formula & space group & system & functional & remark & result & experimental value \\
\hline
ZnMgO$_{2}$ & P3m1 & - & PBEsol & doubtful: it includes the strain energy of another functional's geometry & energy per atom referenced to the Pmn21 structure 0.030 meV atom⁻¹ & - \\
CrNb & R$\bar{3}$m & - & PBE & - & formation energy 0.42 eV/atom & - \\
ZnCd$_{2}$MgTe$_{4}$ & Cm & +1.5% [100]/[010] shear strain & LDA & - & directionally averaged hole effective mass (harmonic mean) 0.213 m_e; strain energy E$_{s}$ 0.284 meV atom⁻¹; shear stress component 0.186 GPa & - \\
NbZn & P4/mmm & - & PBEsol & - & formation energy -0.09 eV/atom & - \\
WSO$_{6}$ & P4/mmm & - & PBE & - & atomic volume 12.4 Å³/atom & - \\
NiScO$_{3}$ & P4mm & at 6 gigapascals & PBE+D2 & - & DOS within ~0.2 eV of E$_{F}$ 0.270 states/eV per atom & - \\
eta2-CuAl & - & - & PBEsol & - & atomic volume 13.7 Å³/atom & volume 14.03 Å³/atom (diffraction) \\
Ba3HfTiO7 & I4mm & - & PBEsol & - & formation energy -3.24 eV/atom & - \\
Sb$_{2}$SeTe$_{2}$ & - & nanosheet, +1% uniaxial strain along the shortest lattice vector, other dimensions fixed & PBEsol & doubtful & conduction band minimum below the vacuum level 4.76 eV & - \\
Cd$_{2}$C & Fm$\bar{3}$m & - & PBEsol & - & ν (Hill average) 0.333; polycrystalline longitudinal sound velocity 4.302 km/s; isotropic aggregate V$_{S}$ 2.153 km/s; elastic Debye temperature θ$_{D}$ 284.2 K & - \\
SnGeO4 & Cmmm & +2% uniaxial strain along [001] & PET-MAD-S 1.6 (machine-learned potential) & - & atomic volume 10.8 Å³/atom & - \\
orthorhombic ZnSiN$_{2}$ & - & ε_[010] = +1.5%, uniaxial & PBE & - & CBM effective mass 0.32 m_e & - \\